DFT results

crystal	space group	case	theory	result	expt.
Ga3BP4	R3m	-	GW (G0W0@r²SCAN)	calculated E_g^dir 1.631 eV	-
PbSO	P21212, orthorhombic	-	r²SCAN+rVV10	volume 20.8 Å³ per atom	-
SO2	P42/mbc, tetragonal	-	CHGNet 0.3.0+D3(BJ) (machine-learned potential)	volume 13.8 Å³ per atom	SO2 (Aea2): volume = 18.45 Å³/atom (143 K, diffraction)
VRu2Mg	Fm-3m	at 10 GPa	r2SCAN	lattice constant a 5.954 Å; ρ 8.730 g/cc; mean NN distance 2.578 Å; average nearest-neighbor distance at the 8-coordinate Mg site 2.578 Å	-